Within HSEsol, Al15FeO32Sn8 in P1 is found to have an average volume per atom of 14 Å³/atom.
Within r2SCAN, Ta3VO8 in Cm is found to have a shear modulus G of 60 GPa and a Young's modulus of 159 GPa.
Within HSE06, Ba2F20ReZr3 in P1 is found to have a calculated minimum vertical gap between the valence and conduction bands of 5.20 eV.
Within r²SCAN+rVV10, Ag2CdSSe3Sn in P1 is found to have an average volume per atom of 26 Å³/atom.
Within r²SCAN+rVV10, NpTe3 in Cmcm is found to have a net magnetic moment μ of 0.0 μB/atom.
Hf5TiN6 in C2/m was studied in r2SCAN (remark: 100% if the elements aren't told apart), where its Wulff area fraction of the main facet family equals 67 %.
BaIn2Mg2 in I4/mmm was studied in r2SCAN, where its average volume per atom equals 30 Å³/atom.
Within r2SCAN, the (001) RuSb16Si7Zn8 surface in I-4 (remark: may be polar) is found to have a surface formation energy of 0.6 J m⁻².
BiNi7S16 in R-3 was studied in r2SCAN, where its density ρ equals 4.73 g/cm^3, its formation energy with respect to competing phases equals 89 meV per atom and its atomization energy per atom equals 3.75 eV atom⁻¹.
HfZr3C2 in P-3m1 was studied in r2SCAN, where its ΔH_f equals -0.7 eV atom⁻¹.
CoSi2Tm in Cmcm was studied in r2SCAN, where its bulk modulus K equals 139 GPa.
Within r2SCAN, Al2Ta in I41/amd is found to have a spin polarization of the current (negative for minority spin) of 0.00 %, a lowest intraband plasma frequency over all polarization directions of 2.56 eV, a maximum plasma frequency over all directions of 3.20 eV, a resistivity–MFP product of 25.5 10⁻¹⁶ Ω m², a resistivity times electron mean free path along the axis where the product is smallest of 21.9 10⁻¹⁶ Ω m² and a resistivity times electron mean free path along the axis where the product is largest of 37.4 10⁻¹⁶ Ω m².
Within r2SCAN, Hf7N8 in P-1 is found to have an equilibrium crystal shape (ECS) elongation of 1.01, an equilibrium morphology flatness of 1.05, a Wulff area fraction of the main facet family of 31 %, an average surface energy of the equilibrium crystal shape of 1.626 J m⁻², a formation energy of a 5 nm nanoparticle of -1.728 eV atom⁻¹ and an equilibrium crystal shape (ECS) sphericity Ψ of 0.83.
Within a hybrid's calculation of manganese's light (HSE06 ΔSCF on r²SCAN+U's structure, scaled to measurement), Br4CdSn in C2/m is found to have a luminescence energy of divalent manganese of 1.946 eV.
Within r2SCAN, Ca4CuPd3 in Pmm2 is found to have a net magnetic moment μ of 0.0 μB/atom.
Within r²SCANh, ordered HgTe0.25Se0.75 in I-42m is found to have a ΔH_f of -0.3 eV atom⁻¹.
Within r²SCAN+rVV10, BaC2F2O6Pb2 in R-3m is found to have an average volume per atom of 14 Å³/atom. As measured, it has a volume of 14.03 Å³/atom (293 K, diffraction).
Within r²SCAN+rVV10, HfTe3 in P21/m is found to have an equilibrium crystal shape (ECS) elongation of 2.14, an equilibrium morphology flatness of 1.54, a Wulff area fraction of the main facet family of 41 %, an average surface energy of the equilibrium crystal shape of 0.33 J m⁻², a formation energy of a 5 nm nanoparticle of -0.639 eV atom⁻¹ and an equilibrium crystal shape (ECS) sphericity Ψ of 0.80.
AgAlCdTe3 in Cc was studied in HSE06+D3, where its net magnetic moment μ equals 0.0 μB/atom.
Ga2GdPt in Cmcm was studied in r2SCAN (remark: the magnetic order is undecided), where its net magnetic moment μ equals 1.8 μB/atom.
In3AsS2 in Pmma was studied in r²SCANh, where its calculated band gap equals 1.3 eV.
CdGaON in Pca21 was studied in r²SCAN+rVV10, where its ΔH_f equals -1.0 eV atom⁻¹.
The (100) surface of ZrSiO4 in I41/amd was studied in G₀W₀@r²SCAN, with the vacuum from r²SCAN, where its electron affinity χ of the lowest-energy surface from G_0W_0 equals 2.28 eV and its IP (G0W0, most stable surface) equals 9.58 eV.
the (110) Ga2Ni6Sm3 surface in Im-3m was studied in the study of adsorption in HSE06 (starting from r²SCAN's structures), where its E_ads(O) from HSE06 equals -2.45 eV, its E_ads(N) from HSE06 equals -1.57 eV and its E_ads(N) − E_ads(O) (HSE06) equals 0.878 eV.
Within r2SCAN, the (011) SiTa surface in Immm is found to have a work function of 4.6 eV.
Within r²SCANh, LaIrO3 in Pnma is found to have a ΔH_f of -2.3 eV atom⁻¹.
Within r2SCAN, the (310) surface of K3Pt4In4 in I-43m is found to have a surface formation energy of 0.7 J m⁻².
GaO4ScZn in C2/m was studied in r²SCAN+rVV10, where its bulk modulus K equals 179 GPa.
the (010) Bi2La3Te surface in Immm was studied in r2SCAN (remark: on (010), O next to La, H to Bi and La), where its r2SCAN H2O* dissociation barrier equals 0.94 eV, its E_a(H2O(g) dissociative adsorption, r2SCAN) equals 0.17 eV and its r²SCAN transition state energy for dissociative chemisorption of H2O equals 0.17 eV.
Ir7Ru in Fm-3m was studied in r2SCAN, where its bulk modulus K equals 373 GPa.
Al4LaMg8 in I4/mmm was studied in r2SCAN, where its net magnetic moment μ equals 0.0 μB/atom.
Within r2SCAN, Mo7SnW24 in Fm-3m is found to have a ΔH_f of 0.0 eV atom⁻¹.